Q: What does hybrid DFT (HSE06) give for TaW$_3$Rh$_2$ in Cmmm?
A: The calculated band gap is 0.0 eV.

Task: estimate the DFT (r2SCAN) result for RbCa$_2$TaO$_5$ in Immm (remark: without LO-TO splitting).
Answer: top optical phonon 737 cm⁻¹

Task: estimate the HISS result for Cd$_3$Zn$_3$S$_2$Te$_4$ in P3m1.
Answer: volume 28 Å³ per atom

Task: estimate the DFT (r2SCAN) result for WMoRhAg in Pmmm.
Answer: density 13.35 g/cm³, mean distance to the nearest neighbour 2.715 Å, lattice constant a 3.743 Å, lattice constant b 3.933 Å, lattice constant c 4.145 Å and mean distance from the Ag site to its 12 nearest neighbours 2.788 Å

Q: What does MACE-MPA-0 (machine-learned potential) give for Pb4MgS4Se in R-3m?
A: The energy of formation is -0.7 eV per atom.

Task: estimate the PET-MAD-S 1.6 (machine-learned potential) result for zincblende cadmium(II) sulfide (under +4.5% shear between [110] and [001]).
Answer: energy relative to the unstrained cell 3.860 meV/atom and shear stress 1.083 GPa

Task: estimate the DFT (r2SCAN) result for SrCdBiF in P4/nmm (uniaxial strain ε = +2% along [110]).
Answer: volume 25 Å³ per atom

Task: estimate the WC result for hexagonal lanthanum(III) oxide in P$\bar{3}$m1 (uniaxial strain ε = -1.5% along [1$\bar{1}$00]).
Answer: volume 16 Å³ per atom
As measured, unstrained La2O3 (Ia-3) has a volume of 18.62 Å³/atom (diffraction).

Q: What does DFT (r2SCAN) give for D022 TaAl3 in I4/mmm?
A: The lattice constant a is 3.835 Å, the lattice constant c is 8.506 Å, the density is 6.951 g/cm³, the mean distance to the nearest neighbour is 2.712 Å and the mean distance from Al to its 12 nearest neighbours is 2.813 Å.
Measurements on it find a = 5.433 Å (D0_22 type, larger face-centred cell) and a density of 7.02 g/cm³ (298 K).

Q: What does DFT (LDA) give for CaO2 in C2/c (-4.5% biaxial strain in the (001) plane)?
A: The volume is 11 Å³ per atom.

Task: estimate the DFT-PBEsol result for Ga$_7$P$_2$AsSb$_4$ in R3m (remark: doubtful).
Answer: lattice thermal conductivity along the c axis at 300 K 12.29 W/(m K)

Q: What does MACE-MPA-0 (machine-learned potential) give for LaRuBN in P4/nmm?
A: The volume is 14 Å³ per atom.